Calculated properties

* Sr2Ga2Se5 (Pbca): hybrid DFT (HSE06) calculated Eg (direct) 2.78 eV
* Al3Fe8Ta5Sb2 (No. 160), ISPIN = 1: DFT (r2SCAN) theoretical density 10.92 g/cm^3, cohesion energy 5.36 eV per atom
* Sr7Sn23Sb2O32 (P1): hybrid DFT (HSE06) calculated energy gap 1.32 eV
* Ta8Cu9O24 (No. 12): DFT (r2SCAN) volume 13.7 Å^3/atom
* Pd5Fe2 (No. 15), (221) surface: DFT (r2SCAN) vacuum work function 4.68 eV
* GaNiFe (No. 164): DFT (r2SCAN) B0 168 GPa
* 1T-zirconium disulphide (No. 164): r2SCAN+rVV10 B0 37 GPa [measured: bulk modulus 32.7 GPa (powder, synchrotron XRD without pressure medium)]
* CdS2 (No. 58): DFT (r2SCAN) B0 66 GPa
* CaTl3 (Pm-3m): DFT (PBEsol) volume 27.1 Å^3/atom [measured: volume 27.54 Å³/atom (diffraction)]
* Mg5Pb5Ag8Li2S20 (No. 82): DFT (r2SCAN) shear elastic modulus 14 GPa, Young's modulus 39 GPa
* europous bromide (No. 205): r2SCAN+rVV10 volume 33.8 Å^3/atom
* stannic selenide (No. 186): r2SCAN+rVV10 heat of formation -0.39 eV per atom [measured: SnSe2 (P-3m1): formation enthalpy -124.7 kJ/mol (298 K)]